{"formula": "L10 NiFe", "sg": "P4/mmm", "case": "+3% uniaxial strain along [001]", "xc": "MACE-MPA-0 (machine-learned potential)", "volume per atom [Å³ per atom]": 11.5, "experiment": "unstrained NiFe (P4/mmm): volume = 11.49 Å³/atom (diffraction)"}
{"formula": "ordered TiS0.25Se0.25Te1.5", "sg": "#6", "xc": "rev-vdW-DF2", "E_f [eV atom⁻¹]": -0.75}
{"formula": "InAlPCl", "sg": "#160", "xc": "r2SCAN+D3(BJ)", "conduction-band effective mass [m₀]": 0.37}
{"formula": "Ga2TeS", "sg": "R-3m", "xc": "DFT (PBE)", "E_f [eV atom⁻¹]": -0.33}
{"formula": "SrHfCu10", "sg": "#191", "case": "-1.5% biaxial strain in the (10-10) plane", "xc": "DFT (PBEsol)", "volume per atom [Å³ per atom]": 13.9}
{"formula": "ScMn6Sn6", "sg": "#191", "case": "no spin", "xc": "DFT (PBEsol)", "volume per atom [Å³ per atom]": 15.9}
{"formula": "InB2PAs2", "sg": "#156", "xc": "DFT-LDA", "E_f [eV atom⁻¹]": 0.13}
{"formula": "B2 NiAl", "case": "+2% uniaxial strain along [111], other dimensions held", "xc": "DFT (PBE)", "remark": "without LO-TO splitting", "maximum zone-center phonon frequency (no LO-TO splitting) [cm-1]": 287}
{"formula": "HoMn4In4Sn2", "sg": "#121", "xc": "DFT (PBE)", "unit-cell parameter a [Å]": 6.769, "lattice parameter c [Å]": 10.11}
{"formula": "KNO3 phase IV", "case": "+2% biaxial strain in the (001) plane", "xc": "PET-OMAD-S (machine-learned potential)", "volume per atom [Å³ per atom]": 16.1, "experiment": "unstrained KNO3 (Pnma): volume = 15.96 Å³/atom (298 K, diffraction)"}
{"formula": "Ca2SnSb", "sg": "#38", "case": "+1.6% biaxial strain in the (010) plane", "xc": "DFT (PBEsol)", "density of states within about 0.2 eV of the Fermi energy [states/eV per atom]": 0.602, "mean magnitude of the group velocity on the Fermi surface [10⁵ m/s]": 4.811, "average of the two in-plane principal stresses (tension taken as positive) [GPa]": 1.202}
{"formula": "Cu", "case": "+2% biaxial strain in the (001) plane", "xc": "DFT (PBEsol)", "volume per atom [Å³ per atom]": 11.4, "experiment": "unstrained Cu (Fm-3m): volume = 11.50 Å³/atom (diffraction)"}